Computed values

Calculations on Pb3ZnSe4 (space group R-3m) with DFT (PBE) yield a ΔEf of -0.49 eV per atom.
Calculations on LaYO3 (space group P3m1) (-2.4% biaxial strain in the (11-20) plane) with DFT (PBE) (remark: without LO-TO splitting) yield a maximum zone-center phonon frequency (no LO-TO splitting) of 491 1/cm.
With DFT (PBEsol), we obtain for Lu2Sc2Sn3 (space group P-6m2, hexagonal) (at 6 GPa) a unit cell dimension a of 4.856 Å, a lattice parameter c of 9.188 Å, a crystallographic density Dx of 7.045 g cm⁻³, a nearest-neighbor distance averaged over all atoms of 2.845 Å and a mean first-shell distance ⟨R⟩ for the Sn site of 2.922 Å.
Calculations on Co2Al5 (space group C2/m, monoclinic) with DFT (PBE) yield an electronic DOS in a window of about ±0.2 eV centered on the Fermi energy of 0.408 states/eV per atom.
With Stillinger-Weber (force field), we obtain for Hg3SSeTe (space group P3m1) a polycrystalline shear modulus in the Voigt-Reuss-Hill approximation of 16.69 GPa, a Young's modulus (Voigt–Reuss–Hill average) of 45.11 GPa, a single-crystal elastic constant C11 of 70.96 GPa, a single-crystal elastic constant C12 of 39.98 GPa, a single-crystal elastic constant C13 of 38.21 GPa and a single-crystal elastic constant C33 of 82.34 GPa.
Calculations on Mo3NbC3Si (space group Immm, orthorhombic) (on the lattice of Ta3NbC3Si) with DFT (PBEsol) yield an electronic DOS in a window of about ±0.2 eV centered on the Fermi energy of 0.783 states/eV per atom.
Calculations on 2H-SnS2 (space group P-3m1) (+2% uniaxial strain along [1-100]) with PBE+D3(BJ) (remark: without LO-TO splitting) yield a maximum zone-center phonon frequency (no LO-TO splitting) of 329 1/cm. As measured, unstrained SnS2 (P-3m1) has a highest zone-centre phonon of 339 cm⁻¹ (single crystal, room-temperature far-infrared reflectivity).
Calculations on hexagonal close-packed elemental rhodium with DFT (PBE) yield a crystallographic density Dx of 12.04 g cm⁻³, a nearest-neighbor distance averaged over all atoms of 2.704 Å, a unit cell dimension a of 2.731 Å, a lattice parameter c of 4.395 Å and a ⟨dNN⟩ (Rh site, 12-fold coordination) of 2.718 Å. Experiment gives Rh (Fm-3m) a density of 12450 kg/m³ (300 K).
Calculations on Pt3S4Se2 (space group P-3m1, trigonal) with PBE+D3(BJ) yield a ΔEf of -0.42 eV per atom.
Calculations on KGdPdO3 (space group C2/m, monoclinic) with PBE+U yield a unit cell dimension a of 13.15 Å, a lattice constant b of 3.929 Å, a lattice parameter c of 7.519 Å and a lattice angle β of the conventional cell of 104.5 degrees. When it is measured, a = 13.021, b = 3.91, c = 7.321 Å (294 K, X-ray diffraction, on the paper's own axes).
With DFT (PBEsol), we obtain for MnNiO2 (space group P2/m, monoclinic) a net spin moment of 0.00 μ_B/atom.
Calculations on SiC (space group R-3m) (-1.6% uniaxial strain along [11-20]) with AM05 yield a lowest optical phonon frequency at Γ (imaginary shown as negative) of 189.7 1/cm.
Calculations on RbK2Mn2F7 (space group I4/mmm, tetragonal) (+1.5% biaxial strain in the (001) plane) with DFT (PBE) (remark: not the ground state) yield a largest atomic spin magnetic moment of 4.132 μ_B, an E_strain of 1.777 meV per atom and an average in-plane stress (σxx + σyy)/2 (tensile > 0) of 1.121 GPa.
With DFT-LDA, we obtain for Zn6WO8 (space group Fm-3m, cubic) (at 2 GPa) a volume per atom of 10.3 A^3/atom.
Calculations on Cd6S3Se2Te (space group P3m1, trigonal) (-0.75% biaxial strain in the (0001) plane) with DFT (PBE) yield a unit cell dimension a of 4.292 Å, a lattice parameter c of 21.38 Å, a crystallographic density Dx of 5.143 g cm⁻³, a nearest-neighbor distance averaged over all atoms of 2.609 Å, a minimum first-shell distance around Se of 2.651 Å and a largest Se–ligand distance in the first coordination shell of 2.685 Å.
With SevenNet-l3i5 (machine-learned potential), we obtain for TiCo2Al (space group P4/mmm, tetragonal) a bulk modulus B of 192 GPa.
With HSE06@PBE, we obtain for T2-phase sodium metaniobate a calculated bandgap energy of 3.57 eV. As measured, NaNbO3 (Pbcm) has a band gap of 3.4 eV (photoconductivity).
With PW91, we obtain for Cs2AgTaS4 (space group Fddd, orthorhombic) a calculated bandgap energy of 2.58 eV.
Calculations on Bi2Te2S (space group R-3m) with DFT-LDA yield a lowest optical phonon frequency at Γ (imaginary shown as negative) of 41.65 1/cm.
Calculations on Ni3Sb (space group Pm-3m, cubic) with DFT (PBEsol) yield a volume per atom of 12.5 A^3/atom. When Ni3Sb (Pmmn) is measured, the volume is 13.02 Å³/atom (diffraction).
Calculations on SrCaRu2O6 (space group I-42m, tetragonal) (-2.4% biaxial strain in the (001) plane) with r2SCAN meta-GGA yield a net spin moment of 0.40 μ_B/atom.
Calculations on V4N (space group Pm-3m) with DFT-LDA yield a calculated bandgap energy of 0.00 eV.
With WC, we obtain for rhombohedral Al4C3 (space group R-3m) (+3% biaxial strain in the (0001) plane) (remark: doubtful) an average electron effective mass of 0.32 mₑ.
With DFT-LDA, we obtain for an isolated sheet of Cd3ZnCl8 an average electron effective mass of 0.42 mₑ.